Computed values

According to PET-OMat-S (machine-learned potential), Cs₄MnNi₃F₁₂ (R-3m, No. 166) (remark: without LO-TO splitting) has a highest Γ-point phonon frequency of 439 cm-1.
At the SevenNet-0 (machine-learned potential) level, Y2HfGeO7 (Cm) (remark: without LO-TO splitting) shows a highest Γ-point phonon frequency of 870 cm-1.
According to PBE+D3, Li₂O (Fm-3m, No. 225) ((110) in-plane biaxial strain of +3.6%) (remark: without LO-TO splitting) has a highest Γ-point phonon frequency of 546 cm-1. In experiments on unstrained Li2O (antifluorite, Fm-3m), the highest zone-centre phonon is 520 cm⁻¹ (powder, Raman spectroscopy).
At the r²SCAN level, V2CN (P4/mmm) (remark: without LO-TO splitting) shows a highest Γ-point phonon frequency of 610 cm-1.
According to GGA-PBEsol, LaYO3 (P3m1) (at 10 GPa) (remark: without LO-TO splitting) has a highest Γ-point phonon frequency of 521 cm-1.
According to SevenNet-0 (machine-learned potential), WS3 (Pm-3m) (+4.5% biaxial strain in the (001) plane, other dimensions held) (remark: without LO-TO splitting) has a highest Γ-point phonon frequency of 209 cm-1.
At the GGA-PBEsol level, AuCd (Pm-3m, No. 221) (at the lattice parameters of AuZn) (remark: without LO-TO splitting) shows a highest Γ-point phonon frequency of 195 cm-1.
According to SevenNet-l3i5 (machine-learned potential), BaSr₂Zr₃O₉ (P4/mmm, No. 123) (remark: without LO-TO splitting) has a highest Γ-point phonon frequency of 752 cm-1.
According to bond-order (force field), Cd2SeTe (R3m) (remark: without LO-TO splitting) has a highest Γ-point phonon frequency of 215 cm-1.
According to GGA-PBE, CsNaTa₂O₆ (P4/mmm, No. 123) (remark: without LO-TO splitting) has a highest Γ-point phonon frequency of 813 cm-1.
According to GGA-PBEsol, ScYN₂ (P3m1, No. 156) (at the lattice parameters of ScInN₂) (remark: without LO-TO splitting) has a highest Γ-point phonon frequency of 592 cm-1.
According to GGA-PBEsol, KScO₂ (R-3m, No. 166) (uniaxial strain ε = +1.5% along [1-100]) (remark: without LO-TO splitting) has a highest Γ-point phonon frequency of 515 cm-1.
According to SevenNet-0 (machine-learned potential), Ca₂ZrTiO₆ (P4mm, No. 99) (remark: doubtful: it relaxed to a cell whose proportions differ from the given one's by over 8%; without LO-TO splitting) has a highest Γ-point phonon frequency of 783 cm-1.
At the PET-OMAD-S (machine-learned potential) level, 2H delafossite CuInO₂ (under biaxial strain of -3% in the (0001) plane, other dimensions fixed) (remark: without LO-TO splitting) shows a highest Γ-point phonon frequency of 755 cm-1. Experimentally, unstrained CuInO2 (3-layer polytype, R-3m) has a highest zone-centre phonon of 678 cm⁻¹ (powder, Raman).
At the AM05 level, LiCaP (P-62m, No. 189) (remark: without LO-TO splitting) shows a highest Γ-point phonon frequency of 397 cm-1.
According to GGA-PBEsol, oldhamite (CaS) (remark: without LO-TO splitting) has a highest Γ-point phonon frequency of 230 cm-1. Measurements on CaS (Fm-3m) find a highest zone-centre phonon of 229 cm⁻¹ (single crystal, infrared reflection).
According to LDA, SnSi3 (P3m1) (+1.6% uniaxial strain along [11-20], other dimensions held) (remark: without LO-TO splitting) has a highest Γ-point phonon frequency of 456 cm-1.
At the r²SCAN level, a free-standing 2D crystal of NbSe₂ (biaxial in-plane strain ε = -0.5%) (remark: without LO-TO splitting) shows a highest Γ-point phonon frequency of 296 cm-1.
At the LDA level, YNbO₄ (Cmmm, No. 65) (remark: without LO-TO splitting) shows a highest Γ-point phonon frequency of 807 cm-1. Measurements on YNbO4 (M fergusonite (monoclinic), C2/c) find a highest zone-centre phonon of 815 cm⁻¹ (powder, Raman-active modes only, Raman spectroscopy).
According to PET-MAD-S 1.6+D3(BJ) (machine-learned potential), Y₂Se₂Te (I-4m2, No. 119) (remark: without LO-TO splitting) has a highest Γ-point phonon frequency of 225 cm-1.
According to GGA-PBE, Rb2SnBr3I3 (Fmm2) (remark: without LO-TO splitting) has a highest Γ-point phonon frequency of 192 cm-1.
According to GGA-PBEsol, anti-CdCl2-type Cs₂O (R-3m, No. 166) ((0001) in-plane biaxial strain of +1%) (remark: without LO-TO splitting) has a highest Γ-point phonon frequency of 281 cm-1.
According to GGA-PBEsol, Hg₂SSe (P3m1, No. 156) ((0001) in-plane biaxial strain of +2.4%) (remark: without LO-TO splitting) has a highest Γ-point phonon frequency of 235 cm-1.
At the PET-OMat-S (machine-learned potential) level, CoPt₂Si₆ (Immm, No. 71) (remark: without LO-TO splitting) shows a highest Γ-point phonon frequency of 396 cm-1.
At the r²SCAN level, TiN (P6₃/mmc, No. 194) (remark: without LO-TO splitting) shows a highest Γ-point phonon frequency of 699 cm-1.
According to MACE-MPA-0 (machine-learned potential), Ba3SrSn2O8 (Amm2) (remark: without LO-TO splitting) has a highest Γ-point phonon frequency of 673 cm-1.
At the PET-OMat-S (machine-learned potential) level, Y2ScInN4 (P2/m) (remark: without LO-TO splitting) shows a highest Γ-point phonon frequency of 560 cm-1.
At the revPBE+D3(BJ) level, MgGeN₂ (R3m, No. 160) (remark: without LO-TO splitting) shows a highest Γ-point phonon frequency of 804 cm-1.
At the rev-vdW-DF2 level, PtGe (P63mc) (remark: without LO-TO splitting) shows a highest Γ-point phonon frequency of 251 cm-1.
According to SevenNet-0 (machine-learned potential), PbRu₂SnO₆ (P4/mmm, No. 123) (remark: without LO-TO splitting) has a highest Γ-point phonon frequency of 543 cm-1.
According to GGA-PBE, rock-salt PbTe (Fm-3m) (+1.5% uniaxial strain along [001]) (remark: without LO-TO splitting) has a highest Γ-point phonon frequency of 27 cm-1. As measured, unstrained PbTe (Fm-3m) has a highest zone-centre phonon of 31.7 cm⁻¹ (a transverse optical mode, at 300 K).
At the SevenNet-l3i5 (machine-learned potential) level, InBiOTe (P4/nmm, No. 129) (remark: without LO-TO splitting) shows a highest Γ-point phonon frequency of 362 cm-1.